With DFT (r2SCAN), we obtain for calcium metasilicate-walstromite a net magnetization of 0.00 μB per atom.
Calculations on tetragonal Mo₂MnB₂ (P4/mbm) with DFT (r2SCAN) yield a net magnetization of 0.00 μB per atom.
With DFT (r2SCAN), we obtain for monoclinic Mn₄FeGa (C2/m) a net magnetization of 0.00 μB per atom.
With DFT (r2SCAN), we obtain for monoclinic Ba₄Nb₂₅O₄₀ (P2/m) a net magnetization of 0.00 μB per atom.
With hybrid DFT (HSE06), we obtain for cubic nickel(II) oxide a net magnetization of 0.00 μB per atom.
Calculations on La4O4SeS2 (Amm2) with DFT (r2SCAN) yield a net magnetization of 0.00 μB per atom.
Calculations on Nd2Be2SiO7 (P-421m) with r2SCAN+rVV10 (remark: 4f moments left out) yield a net magnetization of 0.00 μB per atom. Experiment gives it a saturation moment per atom of 0.2033 μB (2 K, field-saturated magnetisation at 12 T).
With r2SCAN+rVV10, we obtain for tetragonal PrMo₂Si₂C (P4/mmm) (remark: 4f moments left out) a net magnetization of 0.00 μB per atom.
Calculations on alpha-germanium monosulfide with r2SCAN+D4 yield a net magnetization of 0.00 μB per atom.
With DFT (r2SCAN), we obtain for tetragonal PbCu₂FeTe₄ (I4̄2m) a net magnetization of 0.00 μB per atom.
With HSE06+D3, we obtain for rhombohedral sodium cyanate (NaOCN) (R3m) a net magnetization of 0.00 μB per atom.
Calculations on orthorhombic BiRu₂O₇ (I2₁2₁2₁) with DFT (r2SCAN) yield a net magnetization of 0.00 μB per atom.
With r2SCAN+rVV10, we obtain for monoclinic SbAs₃Te₆ (Cm) a net magnetization of 0.00 μB per atom.
With DFT (r2SCAN), we obtain for double perovskite strontium nickel tungstate (I4/m) a net magnetization of 0.00 μB per atom.
Calculations on Sc2Pt3Si2 (Pbam) with DFT (r2SCAN) yield a net magnetization of 0.00 μB per atom.
With HSE06+D3, we obtain for rhombohedral Bi₂TeS₂ (R3m) a net magnetization of 0.00 μB per atom.